Simulation summary

Formula, Space group, Theory, Result, measured
RhSi, P2_1/c, RPBE, a-axis lattice constant 4.631 Å; b-axis length 4.616 Å; c-axis lattice parameter 5.645 Å; angle between the a and c axes 115.14 °, "a = 4.588, b = 4.568, c = 5.535 Å (on the paper's own axes)"
Cr23C6, Fm-3m, revTPSS, a-axis lattice constant 10.461 Å, a = 10.638 Å (cubic)
K2S, Fm-3m, revPBE+D3, a-axis lattice constant 7.361 Å, "a = 7.39 Å (fluorite, X-ray diffraction)"
PbCu2O2, C2/c, GGA-PBE, a-axis lattice constant 8.249 Å; b-axis length 8.473 Å; c-axis lattice parameter 6.089 Å; angle between the a and c axes 132.16 °, "a = 8.223, b = 8.289, c = 6.015 Å (diffraction, on the paper's own axes)"
Cr5Si3, I4/mcm, r2SCAN+D3, a-axis lattice constant 9.133 Å; c-axis lattice parameter 4.600 Å, "a = 9.17, c = 4.636 Å (diffraction)"
NiNb2O6, Pbcn, rev-vdW-DF2, a-axis lattice constant 14.006 Å; b-axis length 5.693 Å; c-axis lattice parameter 5.031 Å, "a = 14.032, b = 5.687, c = 5.033 Å (diffraction, on the paper's own axes)"
Cs3Nb2AsSe11, Cc, LDA, a-axis lattice constant 14.822 Å; b-axis length 13.483 Å; c-axis lattice parameter 9.899 Å; angle between the a and c axes 98.10 °, -
Eu3S4, I-43d, optB86b-vdW, a-axis lattice constant 8.493 Å, a = 8.533 Å (Th3P4 type)
B2 ZrRu, -, r2SCAN-L, a-axis lattice constant 3.270 Å, a = 3.253 Å (diffraction)
Ba3Ho2P4S16, Pbcn, MS2, a-axis lattice constant 19.238 Å; b-axis length 10.337 Å; c-axis lattice parameter 12.674 Å, "a = 19.088, b = 10.248, c = 12.565 Å (293 K, diffraction, on the paper's own axes)"
KNbO3, Pm-3m, GGA-PBE, a-axis lattice constant 4.027 Å, a = 4.023 Å (cubic)
FeGe2, I4/mcm, HSEsol, a-axis lattice constant 5.913 Å; c-axis lattice parameter 4.895 Å, "a = 5.9, c = 4.94 Å (tetragonal)"